{"compound": "Be1 Cd1 Se1 Te1", "space_group": "Pmm2, No. 25", "method": "PET-OMAD-S (machine-learned potential)", "orientation-averaged phonon thermal conductivity at room temperature [W/(m·K)]": 9.454, "average lattice thermal conductivity of the isotopically pure crystal at room temperature [W/(m·K)]": 9.811}
{"compound": "Al1 Au1 La1", "space_group": "C2/m, No. 12", "method": "MACE-MPA-0 (machine-learned potential)", "cell volume per atom [Å³ per atom]": 25}
{"compound": "A15 Ti3Pt", "system": "[001]–[110] shear strain: +1.5%", "method": "EAM (force field)", "remark": "without LO-TO splitting", "maximum zone-center phonon frequency (no LO-TO splitting) [cm-1]": 419}
{"compound": "Cu2 Ga1 Zn4", "space_group": "I4/mmm, No. 139", "method": "PET-OMat-S (machine-learned potential)", "remark": "without LO-TO splitting", "maximum zone-center phonon frequency (no LO-TO splitting) [cm-1]": 237}
{"compound": "Ba3CaBe2N4", "space_group": "Amm2", "method": "HSE06 hybrid DFT", "average bond length from Ca to its 5 closest atoms [Å]": 2.752}
{"compound": "Ir1 La1", "space_group": "P63/mmc, No. 194", "method": "WC", "DOS within ~0.2 eV of E_F [states/eV per atom]": 0.371, "average band velocity magnitude at E_F [10⁵ m/s]": 4.816}
{"compound": "NiAs-type nickel sulphide", "method": "BLYP", "cell volume per atom [Å³ per atom]": 14, "expt.": "volume = 13.60 Å³/atom (diffraction)"}
{"compound": "Mo1 Ni1 Ti2", "space_group": "P4/mmm, No. 123", "method": "r2SCAN meta-GGA", "remark": "without LO-TO splitting", "maximum zone-center phonon frequency (no LO-TO splitting) [cm-1]": 311}